First-principles data

S [P3₂21], uniaxial [0001] strain of +1% / r²SCAN+D3(BJ) / volume per atom 24.0 A^3/atom [experimental value: unstrained S (Fddd): volume = 25.76 Å³/atom (298 K, diffraction)]
In₃Al₃P₄As₂ [P3m1], biaxially strained by +3% in the (0001) plane, cell otherwise fixed / AM05 / calculated Eg^dir 0.760 eV
Lu6O6SeS2 [P-31m] / r²SCAN / Debye temperature (elastic) 378.4 K
rock-salt GaTe [Fm-3m] / HISS / DOS near EF (about ±0.2 eV) 0.368 states/eV per atom / average vF 12.16 10⁵ m/s
HgSnAs₂ [Pmm2] / GGA-PBEsol (remark: doubtful) / DOS near EF (about ±0.4 eV) 0.155 states/eV per atom
TiV₃SSe₇ [Pm], in the TiMo₃SSe₇ lattice / PBEsol+DMFT / calculated band gap 0.00 eV
MoGa [Pm3̄m] / vdW-DF-C09 (remark: doubtful: it includes the strain energy of another functional's geometry) / E_f 0.18 eV per atom
C₈H₁₈N₂Te₄ [C2/m], under an applied pressure of 0.5 GPa / rev-vdW-DF2 / calculated Eg^dir 0.742 eV
C₂H₄N₂S₂ [P2₁/c], under an applied pressure of 3 GPa / rVV10 (remark: without LO-TO splitting) / maximum zone-center phonon frequency (no LO-TO splitting) 3054 cm-1
orthorhombic KCNS, uniaxial [100] strain of +2% / GGA-PBEsol (remark: without LO-TO splitting) / maximum zone-center phonon frequency (no LO-TO splitting) 2059 cm-1
ordered MnAl₁.₅Ga₁.₅ [C222] / HSE / calculated band gap 0.00 eV
ordered Mg₀.₂₅Hg₀.₅Zn₀.₂₅Te [Pmm2], -3% axial strain along [001] at fixed cross-section / r²SCAN / harmonic mean of the directional hole effective masses 0.172 m_e / E_strain 5.149 meV atom⁻¹ / axial stress under uniaxial loading (tensile positive) -1.635 GPa
pyrochlore Y₂Mo₂O₇, ε_biax = +1% in the (001) plane / GGA-PBEsol / volume per atom 12.2 A^3/atom [experimental value: unstrained Y2Mo2O7 (Fd-3m): volume = 12.17 Å³/atom (diffraction)]
ordered Mg₀.₂₅Cd₀.₂₅Hg₀.₅Te [P4mm] / PET-MAD-S 1.6 (machine-learned potential) / B0 48 GPa
Sn₉Si₂C [P3m1], uniaxial [11̄00] strain of -0.8% / r²SCAN / mean transverse strain ε_trans 0.195 %
Fr₂PtF₆ [Fm3̄m] / PET-MAD-S 1.6 (machine-learned potential) (remark: without LO-TO splitting) / maximum zone-center phonon frequency (no LO-TO splitting) 559 cm-1
La2Ge2Te7 [C2/m] / GGA-PBEsol / ρ_calc 5.352 g/cm^3 / ⟨dNN⟩ 2.745 angstrom / lattice parameter a 9.815 angstrom / lattice constant b 12.72 angstrom / unit-cell parameter c 7.216 angstrom / β (conventional cell) 115.0 deg
Cs₄AuH₃ [Fmmm], Fmm2-type ordering / PET-OMat-S (machine-learned potential) / E_f -0.19 eV per atom
CrFeSe₂F₂ [Pm] / rev-vdW-DF2 / DOS near EF (about ±0.2 eV) 0.743 states/eV per atom / spin polarization ratio near the Fermi energy -49.03 % / largest on-site spin moment 2.899 Bohr magnetons
Ti₂Co₃Ir [R3̄m] / DFT-LDA / DOS near EF (about ±0.2 eV) 1.403 states/eV per atom
Mn₃Sn₂Se₂ [R3̄m] / SevenNet-l3i5 (machine-learned potential) / lowest optical-branch frequency at the BZ center (negative for an imaginary mode) 22.63 cm-1
NaRuBiSbO6 [R3], +2.4% biaxial strain in the (0001) plane, other dimensions held / optPBE-vdW / DOS near EF (about ±0.2 eV) 0.486 states/eV per atom / spin polarization ratio near the Fermi energy -99.18 % / largest on-site spin moment 0.800 Bohr magnetons
TlCuF₃ [Pm3̄m] / TM / E_f -1.74 eV per atom
TaRu4Al3 [P4/mmm] / HISS / DOS near EF (about ±0.2 eV) 0.247 states/eV per atom / modulus of rigidity (Hill average) 143.9 GPa / VRH Young's modulus 363.7 GPa / C11 462.4 GPa / C12 158.4 GPa / C13 145.9 GPa